First-principles data

Within B3LYP, GeSi3 (space group P3m1) (external pressure of 2 GPa) is found to have a calculated electronic band gap of 1.65 eV. K2PdCl4 (space group P4/mmm) (+0.75% biaxial strain in the (001) plane) was studied in PET-OMAD-S+D3(BJ) (machine-learned potential), where its strain energy equals 0.334 meV atom⁻¹ and its average of the two in-plane principal stresses (tension taken as positive) equals 0.262 GPa. Within revTPSS, HfTe2 (space group P-3m1) (remark: doubtful: it includes the strain energy of another functional's geometry) is found to have a formation energy from the elements of -0.85 eV/atom. Within PBEsol, CaAgAs (space group P63/mmc) is found to have a formation energy from the elements of -0.75 eV/atom. HfSnS2Se2 (space group P3m1) (+1.5% biaxial strain in the (0001) plane) was studied in r²SCAN+rVV10, where its calculated Eg^dir equals 1.667 eV. AlGaSb2 (space group R3m) was studied in PET-OMAD-S (machine-learned potential), where its ΔE relative to the P-4m2 configuration equals -1.014 meV atom⁻¹. A sheet of BN (boron nitride) was studied in PBEsol, where its average in-plane Young's modulus of the sheet equals 276.7 N/m. Within vdW-DF2, LiPdGa2 (space group Fm-3m) is found to have a mean density of states in a window of roughly ±0.2 eV centred on EF of 0.342 states/eV per atom and a Fermi velocity averaged over the Fermi surface of 9.639 10⁵ m/s. GaSb (space group Cmcm) (at 2 GPa) was studied in r2SCAN, where its volume equals 23.0 Å³ per atom. Within PBE, a sheet of GeS (germanium(II) sulfide) (remark: doubtful) is found to have a unit cell dimension b of 4.466 Å. Within PBEsol, RbTlH2 (space group P4/mmm) (remark: doubtful) is found to have a B0 of 21 GPa. GaIn3P4 (space group Pmm2) (lattice parameters set to In3GaAs4 values) was studied in PBEsol, where its mean nearest-neighbour distance equals 2.544 Å and its average distance from the P site to its 4 nearest neighbors equals 2.593 Å. Within PBE, Zn5V2Rb2Sb2 (space group Cmcm) is found to have a net magnetic moment μ of 0.00 μB/atom. Within PBEsol, TiAl (titanium monoaluminide) (space group P4/nmm) (+2% uniaxial strain parallel to [110]) is found to have a lattice parameter a of 2.957 Å, a lattice parameter c of 7.395 Å, a density ρ of 3.844 g cm⁻³, a mean nearest-neighbour distance of 2.737 Å, a minimum first-shell coordination distance d_min of Ti of 2.737 Å and a longest Ti–X distance (X = first-shell neighbor) of 2.957 Å. Experimentally, unstrained TiAl (P4/mmm) has a density of 3.8 g/cm³ (stoichiometric binary). hexagonal tungstia (space group P6/mmm) was studied in PBEsol, where its density ρ equals 6.381 g cm⁻³, its mean nearest-neighbour distance equals 1.906 Å, its lattice parameter a equals 7.408 Å, its lattice parameter c equals 3.808 Å and its minimum pair distance r_min around W sites equals 1.904 Å. Experimentally, it has a = 7.298, c = 3.899 Å (diffraction). Experimentally, WO3 (P21/c) has a density of 7.16 g/cm³. SrCN2 (strontium carbodiimide) (space group R-3m) (lattice parameters set to CaCN2 values) was studied in GW (G₀W₀@PBE), where its calculated Eg^dir equals 6.308 eV.